crystal & space group & case & theory & remark & result & experiment \\
\hline
orthorhombic Na2HfF6 & Immm & - & DFT (r2SCAN) & - & volume per atom 12.3 Å³/atom & - \\
cubic Ru & Fm-3m & biaxial ε_∥ = -0.5%, (111) plane & DFT-PBEsol & - & volume per atom 13.3 Å³/atom & unstrained Ru (P63/mmc): volume 13.55 Å³/atom (diffraction) \\
triclinic C4H10Se & P1 & +1.5% (010) biaxial strain, out-of-plane dimension fixed & r2SCAN+D3(BJ) & doubtful & electron effective mass m* 1.04 m₀ & - \\
rhombohedral BaCa2Cu2In2 & R-3m & - & MACE-MPA-0 (machine-learned potential) & doubtful: it relaxed to a cell whose proportions differ from the given one's by over 8% & K_0 32 GPa & - \\
orthorhombic FePd6Ni2 & Fmmm & +2.4% (001) biaxial strain, out-of-plane dimension fixed & DFT-PBEsol & - & calculated E_g 0.00 eV & - \\
C4H12Cl2CuN20 & P4nc & - & rVV10 & - & total magnetic moment per atom 0.03 μB/atom & - \\
Fr8ZrSnTe8 & Amm2 & - & PET-MAD-S 1.6 (machine-learned potential) & - & ΔE_f -1.07 eV per atom & - \\
chalcopyrite CuBSe2 & - & - & SOGGA11 & - & calculated E_g 1.01 eV & - \\
tetragonal PtCo2Ni9 & P4/mmm & at 4 gigapascals & DFT (r2SCAN) & - & total magnetic moment per atom 0.92 μB/atom & - \\
C3H6MoN2O6 & P21/m & at 3 GPa & rVV10 & - & volume per atom 9.5 Å³/atom & C3H6MoN2O6 (P21/m) at ambient pressure: volume 10.82 Å³/atom (173 K, diffraction) \\
trigonal CaSn2Te3 & P-3m1 & - & DFT-PBEsol & - & lowest zone-center optical phonon frequency (negative if imaginary) 54.91 cm⁻¹ & - \\
rhombohedral LaSn2NbO6 & R-3 & - & PBE0@PBE & - & calculated E_g 4.24 eV & - \\
A15 V3Si & - & - & GW (G0W0 from PBE) & - & calculated E_g 0.00 eV & band gap 0 eV (a metal, no gap) \\
B2 InY & - & - & optB88-vdW & - & second-order elastic constant C44 41.92 GPa; Poisson's ratio (Hill) 0.351 & - \\
rhombohedral SrCu & R-3m & biaxial ε_∥ = +0.75%, (0001) plane & SCAN+rVV10 & - & density of electronic states g(E) within roughly 0.2 eV on either side of the Fermi level 0.546 states/eV per atom; ⟨v_F⟩ 5.316 10⁵ m/s & - \\
TiCoNiCu & Pmmm & - & DFT-PBEsol & without LO-TO splitting & top zone-centre optical mode 290 cm⁻¹ & - \\
triclinic B5P2AsSb2 & P1 & P1 ordered phase, 56% dissimilar pairs & MACE-MPA-0 (machine-learned potential) & - & polycrystalline P-wave velocity 6.650 km/s; transverse sound velocity v_t of the polycrystalline aggregate 3.450 km/s; θ_D^el 469.6 K & - \\
trigonal Na3LaAs2 & P-3m1 & - & hybrid DFT (HSE06) & - & onset of the high-absorption region (α ≥ 10/μm) 2.165 eV; reflectance R at λ = 589 nm 37.60 %; 589 nm refractive index 4.148; extinction coefficient κ (λ = 589 nm) 0.298; 193 nm refractive index 0.988; extinction coefficient κ (λ = 193 nm) 1.947 & - \\
NaAgBaMnV2O8 & P3m1 & - & rMS-RPBEl & doubtful & reciprocal of the direction-averaged inverse hole effective mass 5.297 m₀ & - \\
ZnTiGeO5 & C2/c & - & rigid-ion Morse (force field) & - & Hill shear modulus 71.09 GPa; Young's modulus (Voigt–Reuss–Hill average) 183.6 GPa; Poisson's ratio (Hill) 0.291; polycrystalline P-wave velocity 7.212 km/s; transverse sound velocity v_t of the polycrystalline aggregate 3.915 km/s; θ_D^el 569.7 K & - \\
hexagonal Hf4InC2Sb & P-6m2 & at 5 gigapascals & DFT (r2SCAN) & - & volume per atom 16.9 Å³/atom & - \\
monoclinic Ni4AuSn & C2/m & - & DFT-PBEsol & - & ρ 11.80 g/cc; average nearest-neighbor distance ⟨d_NN⟩ 2.567 Å; lattice constant a 8.289 Å; cell length b 3.587 Å; length of lattice vector c 5.495 Å; β angle of the conventional unit cell 108.6 deg & - \\
Mg10SeSTe8 & C222 & - & DFT-PBEsol & - & ΔE_f -0.90 eV per atom & - \\
orthorhombic K3Na6SbAs2O12 & I222 & lattice parameters set to Rb3Na6SbAs2O12 values & M05-2X & - & calculated E_g 7.96 eV & - \\